Calculated properties

[PBEsol] Li₂Al [Cmcm, No. 63]: volume per atom = 16.1 Å^3/atom
[BEEF-vdW] Hf₂Pd₃Ag [P4mm, No. 99]: volume per atom = 17.8 Å^3/atom
[HSE12s] Ta2NbWRu2 [Cmmm]: volume per atom = 15.9 Å^3/atom
[PBEsol] W₂Al₂S₅O₃ [Imm2, No. 44]: volume per atom = 14.9 Å^3/atom
[PBEsol] MgLa₄Ga [P4/mmm, No. 123]: volume per atom = 29.4 Å^3/atom
[PET-OMAD-S (machine-learned potential)] Zr2InN [P63/mmc], +1% biaxial strain in the (11-20) plane: volume per atom = 17.3 Å^3/atom
[PET-OMat-S (machine-learned potential)] Ga₂InAs₃ [P3m1, No. 156]: volume per atom = 25.8 Å^3/atom
[r2SCANh] BaSrAuP [F4̄3m, No. 216]: volume per atom = 28.6 Å^3/atom
[r²SCAN] ordered Mg₀.₅Hg₀.₅Se₀.₂₅S₀.₇₅ [Pm, No. 6]: volume per atom = 25.1 Å^3/atom
[BLYP] GaSnIO6 [P312]: volume per atom = 14.5 Å^3/atom
[LDA] Na₂LiAg₂AuC₆ [C2, No. 5]: volume per atom = 17.7 Å^3/atom
[r2SCAN+rVV10+SOC] La₃O₂S [P3̄m1, No. 164]: volume per atom = 19.4 Å^3/atom
[LC-ωPBE] ordered Mg₀.₂Hg₀.₈Se₀.₂Te₀.₈ [Imm2, No. 44], at 1 GPa: volume per atom = 31.2 Å^3/atom
[optB86b-vdW] ordered Sn₀.₆₂₅Si₀.₃₇₅ [P4̄3m, No. 215]: volume per atom = 29.6 Å^3/atom
[PBEsol] gamma-TaNO, -4.5% uniaxial strain along [001]: volume per atom = 13.1 Å^3/atom [lab value: unstrained TaNO (C2/m): volume 13.51 Å³/atom (diffraction)]
[MS-PBEl] CaSiN₂ [Cmce, No. 64]: volume per atom = 12.9 Å^3/atom [lab value: CaSiN2 (Pbca): volume 12.11 Å³/atom (150 K, diffraction)]